Calculated properties

DFT (PBE) predicts that chalcopyrite silver aluminium diselenide (under biaxial strain of +3% in the (110) plane) (remark: without LO-TO splitting) has a highest phonon wavenumber at q = 0 (without LO–TO splitting) of 330 1/cm.
DFT (PBE) gives BrFRb$_2$ (P4/mbm) (P = 2 GPa) (remark: without LO-TO splitting) a highest phonon wavenumber at q = 0 (without LO–TO splitting) of 226 1/cm.
MACE-MPA-0 (machine-learned potential) predicts that PtPb4 (Ccce) (remark: without LO-TO splitting) has a highest phonon wavenumber at q = 0 (without LO–TO splitting) of 96 1/cm.
DFT (PBEsol) gives FeMn (P4/mmm) (+1.6% [001] uniaxial strain) (remark: doubtful; without LO-TO splitting) a highest phonon wavenumber at q = 0 (without LO–TO splitting) of 171 1/cm.
PET-OMat-S+D3(BJ) (machine-learned potential) gives InN$_6$Sc$_5$ (P4/mmm) (remark: without LO-TO splitting) a highest phonon wavenumber at q = 0 (without LO–TO splitting) of 638 1/cm.
DFT (PBE) gives CaTiO3 (Pm-3m) (remark: without LO-TO splitting) a highest phonon wavenumber at q = 0 (without LO–TO splitting) of 560 1/cm.
PET-OMat-S (machine-learned potential) gives ordered Sn$_{0.1}$Si$_{0.9}$ (Imm2) (remark: without LO-TO splitting) a highest phonon wavenumber at q = 0 (without LO–TO splitting) of 493 1/cm.
SevenNet-0 (machine-learned potential) gives ordered VGe$_{0.5}$Sn$_{0.5}$ (R3m) (remark: without LO-TO splitting) a highest phonon wavenumber at q = 0 (without LO–TO splitting) of 244 1/cm.
MACE-MPA-0 (machine-learned potential) gives Mn$_3$SeTe$_2$ (P$\bar{3}$m1) (remark: without LO-TO splitting) a highest phonon wavenumber at q = 0 (without LO–TO splitting) of 160 1/cm.
SevenNet-l3i5 (machine-learned potential) predicts that ordered PtGe$_{0.125}$Si$_{0.875}$ (Pm) (remark: without LO-TO splitting) has a highest phonon wavenumber at q = 0 (without LO–TO splitting) of 367 1/cm.
SevenNet-l3i5 (machine-learned potential) predicts that CoMnNi$_2$ (P2/m) (remark: without LO-TO splitting) has a highest phonon wavenumber at q = 0 (without LO–TO splitting) of 329 1/cm.
DFT (PBE) predicts that HfMoSi (F$\bar{4}$3m) (remark: without LO-TO splitting) has a highest phonon wavenumber at q = 0 (without LO–TO splitting) of 232 1/cm.
r2SCAN meta-GGA gives zinc-blende AlP (F-43m) (+1.12% shear strain between [110] and [001]) (remark: without LO-TO splitting) a highest phonon wavenumber at q = 0 (without LO–TO splitting) of 441 1/cm. In experiments on unstrained AlP (zincblende, F-43m), the zone-centre TO phonon is 439.4 cm⁻¹ (single crystal).
GFN1-xTB (tight binding) gives 3R-WS2 (R3m) (+3.6% shear strain between [1-100] and [0001]) (remark: without LO-TO splitting) a highest phonon wavenumber at q = 0 (without LO–TO splitting) of 445 1/cm. Measurements on WS2 (P63/mmc) find a highest zone-centre phonon of 438 cm⁻¹ (at 300 K, by infrared reflectance, on a pressed pellet).
DFT (PBEsol) predicts that wurtzite InAs (P63mc) (remark: without LO-TO splitting) has a highest phonon wavenumber at q = 0 (without LO–TO splitting) of 213 1/cm. When InAs (P63mc) is measured, the highest zone-centre phonon is 217.2 cm⁻¹ (nanostructure, 78 K, Raman scattering).
PET-OMat-S (machine-learned potential) predicts that CrMnP (P4/nmm) (remark: without LO-TO splitting) has a highest phonon wavenumber at q = 0 (without LO–TO splitting) of 434 1/cm.
PET-OMat-S (machine-learned potential) gives MoO$_6$PbSr$_2$ (Fm$\bar{3}$m) (remark: without LO-TO splitting) a highest phonon wavenumber at q = 0 (without LO–TO splitting) of 740 1/cm.
rigid-ion Morse (force field) predicts that ordered Sn$_{0.5}$Si$_{0.5}$O$_2$ (P$\bar{3}$m1) (remark: without LO-TO splitting) has a highest phonon wavenumber at q = 0 (without LO–TO splitting) of 1100 1/cm.
bond-order (force field) predicts that Cd$_3$Se$_2$Te (P3m1) (+3% (0001) biaxial strain, out-of-plane dimension fixed) (remark: without LO-TO splitting) has a highest phonon wavenumber at q = 0 (without LO–TO splitting) of 203 1/cm.
rigid-ion Morse (force field) predicts that ZnO (F-43m) (+3% biaxial strain in the (111) plane, other dimensions held) (remark: without LO-TO splitting) has a highest phonon wavenumber at q = 0 (without LO–TO splitting) of 410 1/cm. In experiments on unstrained ZnO (P63mc), the highest zone-centre phonon is 551.7 cm⁻¹ (single crystal, 10 K, inelastic neutron scattering).
DFT (PBEsol) predicts that Li$_2$O$_6$SbTa (R$\bar{3}$) (remark: without LO-TO splitting) has a highest phonon wavenumber at q = 0 (without LO–TO splitting) of 849 1/cm.
DFT (PBEsol) predicts that Ag$_3$Li$_3$Sn$_2$ (Pmm2) (remark: without LO-TO splitting) has a highest phonon wavenumber at q = 0 (without LO–TO splitting) of 363 1/cm.
SevenNet-0 (machine-learned potential) gives Zn4SSeTe2 (Pm) (remark: without LO-TO splitting) a highest phonon wavenumber at q = 0 (without LO–TO splitting) of 235 1/cm.
SevenNet-0 (machine-learned potential) predicts that CaPd$_5$ (P6/mmm) (under biaxial strain of -0.8% in the (0001) plane) (remark: without LO-TO splitting) has a highest phonon wavenumber at q = 0 (without LO–TO splitting) of 262 1/cm.